First-principles data

PBEsol run on Cd1 S4 Se2 Zn5 (space group P3m1, No. 156), +3.38% shear strain between [11-20] and [1-100] (remark: without LO-TO splitting) finished: highest zone-center phonon = 332 cm-1
LDA run on Al3 As1 P2 (space group Pmn21, No. 31) finished: lowest optical phonon at the zone centre (negative if imaginary) = 78.70 cm⁻¹
PBEsol run on PtZnF4 (space group I-4) finished: formation energy = -1.49 eV/atom
PBEsol run on Al3 Ge1 Sc2 (space group R-3m, No. 166) finished: formation energy = -0.52 eV/atom
HSE06 run on chalcostibite CuSbS2 (space group Pnma, No. 62), -2.4% biaxial strain in the (100) plane finished: calculated band gap = 1.47 eV [experiment: CuSbS2 (Pnma): band gap 1.5 eV (direct, p-type)]
rev-vdW-DF2 run on AsSeI (space group P21/m) finished: calculated band gap = 1.09 eV
LDA run on Sb1 Sc2 Te1 (space group P4/mmm, No. 123) finished: formation energy = -1.16 eV/atom
PBEsol run on Al1 Pt2 Ta1 (space group Pmm2, No. 25), on the lattice of MgTaPt2 finished: density of states within about 0.2 eV of the Fermi level = 0.479 states/eV per atom, mean Fermi velocity = 4.432 10⁵ m/s, Drude plasma energy (mean over directions) = 4.331 eV, resistivity times mean free path, ρλ (mean over directions) = 13.91 10⁻¹⁶ Ω m²
rVV10 run on Br4 O1 Tl1 W1 (space group C2/m, No. 12), +0.8% biaxial strain in the (100) plane finished: volume = 26.8 Å³/atom
evGW0@r2SCAN run on ordered AlP0.2As0.2Sb0.6 (space group Imm2, No. 44), at 2 GPa finished: calculated smallest direct gap = 1.693 eV
HSE06 run on As2 La1 Li3 (space group P-3m1, No. 164) finished: density = 4.503 g/cm³, mean distance to the nearest neighbour = 2.696 Å, lattice constant a = 4.330 Å, lattice constant c = 7.030 Å, mean distance from the As site to its 10 nearest neighbours = 2.879 Å [experiment: a = 4.357 Å (single crystal, single-crystal X-ray diffraction)]
r2SCAN run on Ga3AlN4 (space group I-42m), -4.5% uniaxial strain along [001] finished: lowest optical phonon at the zone centre (negative if imaginary) = 215.4 cm⁻¹